Simulation summary

Calculations on MoAu (Pm-3m) with PBEsol yield a V/N of 16.3 Å³/atom. With MACE-MPA-0 (machine-learned potential), we obtain for rock salt ScSb (at 3 GPa) a V/N of 24.5 Å³/atom. As measured, ScSb (Fm-3m) at ambient pressure has a volume of 25.14 Å³/atom (diffraction). With PET-OMAD-S (machine-learned potential), we obtain for Ca3Pb (Pm-3m) a V/N of 31.2 Å³/atom. With PET-MAD-S 1.6 (machine-learned potential), we obtain for Mg3Sb2 (P-3m1) (at 4 GPa) a V/N of 24.2 Å³/atom. As measured, Mg3Sb2 (P-3m1) at ambient pressure has a volume of 26.18 Å³/atom (diffraction). With PBEsol, we obtain for YAlN2 (P3m1) (-3% biaxial strain in the (0001) plane) a V/N of 13.7 Å³/atom. With r²SCAN, we obtain for wurtzite ZnS (P63mc) a V/N of 19.6 Å³/atom. Measurements on ZnS (P63mc) find a volume of 19.81 Å³/atom (diffraction). With PBEsol, we obtain for B2 LiMg a V/N of 19.9 Å³/atom. With PET-MAD-S 1.6 (machine-learned potential), we obtain for diamond cubic Si (Fd-3m) (at 1.5 GPa) a V/N of 19.8 Å³/atom. When Si (Fd-3m) at ambient pressure is measured, the volume is 20.02 Å³/atom (diffraction). With PET-OMAD-S (machine-learned potential), we obtain for gray tin (Sn) (+2.25% equibiaxial strain in (110)) a V/N of 35.8 Å³/atom. In the lab, unstrained Sn (Fd-3m) shows a volume of 34.19 Å³/atom (diffraction). With PBEsol, we obtain for HfNbCSi (P4/mmm) a V/N of 14.6 Å³/atom. With PBE, we obtain for hexagonal NbB2 a V/N of 9.3 Å³/atom. Calculations on B1 ZrN (at 7.5 GPa) with PBEsol yield a V/N of 11.5 Å³/atom. Experimentally, ZrN (Fm-3m) at ambient pressure has a volume of 11.99 Å³/atom (diffraction). With r²SCAN, we obtain for L11 PtCu (R-3m) (at 6 GPa) a V/N of 13.3 Å³/atom. Calculations on wurtzite ZnO with PW91 yield a V/N of 12.2 Å³/atom. Experimentally, it has a volume of 11.90 Å³/atom (293 K, diffraction). Calculations on YScGaN3 (P3m1) with PBEsol yield a V/N of 11.6 Å³/atom. Calculations on chalcopyrite AgInTe2 with r²SCAN yield a V/N of 33.9 Å³/atom. Measurements on it find a volume of 33.02 Å³/atom (diffraction). Calculations on TaVN (P4/nmm) with r²SCAN yield a V/N of 11.5 Å³/atom. With GFN1-xTB (tight binding), we obtain for 2H-SiC (P6_3mc) (+0.8% equibiaxial strain in (11-20)) a V/N of 11.5 Å³/atom. When unstrained SiC (P63mc) is measured, the volume is 10.34 Å³/atom (diffraction). With PBEsol, we obtain for Pd3Cu3Sn2 (P-6m2) a V/N of 14.9 Å³/atom. With PBE, we obtain for BN (F-43m) a V/N of 6.0 Å³/atom. Measurements on BN (F-43m) find a volume of 5.91 Å³/atom (diffraction). With MACE-MPA-0 (machine-learned potential), we obtain for TaWSi4 (P4/mmm) a V/N of 13.9 Å³/atom. Calculations on Al3P2Sb (I-4m2) with PET-OMat-S+D3(BJ) (machine-learned potential) yield a V/N of 22.9 Å³/atom. Calculations on Pt (Fm-3m) with WC yield a V/N of 15.1 Å³/atom. When Pt (Fm-3m) is measured, the volume is 15.08 Å³/atom (diffraction). With LDA, we obtain for hcp Pb a V/N of 28.8 Å³/atom. When it is measured, the volume is 29.31 Å³/atom (diffraction). Calculations on hcp Ag (P63/mmc) (+3% uniaxial strain along [1-100]) with r²SCAN yield a V/N of 17.5 Å³/atom. Measurements on unstrained Ag (P63/mmc) find a volume of 17.81 Å³/atom (diffraction). With PET-OMat-S (machine-learned potential), we obtain for CoAuAl2 (Fm-3m) a V/N of 14.1 Å³/atom. Calculations on NbWSi4 (P4/mmm) with PBEsol yield a V/N of 13.9 Å³/atom. Calculations on YRu2Si2 (I4/mmm) with PET-MAD-S 1.6 (machine-learned potential) yield a V/N of 16.4 Å³/atom. With PBEsol, we obtain for Cd2SSe (P-4m2) a V/N of 26.5 Å³/atom. With PBEsol, we obtain for Cu3VSe4 (P-43m) a V/N of 21.0 Å³/atom. Calculations on rock salt ScN (Fm-3m) with PW91 yield a V/N of 11.4 Å³/atom. Experimentally, ScN (Fm-3m) has a volume of 10.94 Å³/atom (diffraction). With EAM (force field), we obtain for Au (Im-3m) a V/N of 17.3 Å³/atom. When Au (Fm-3m) is measured, the volume is 16.96 Å³/atom (diffraction).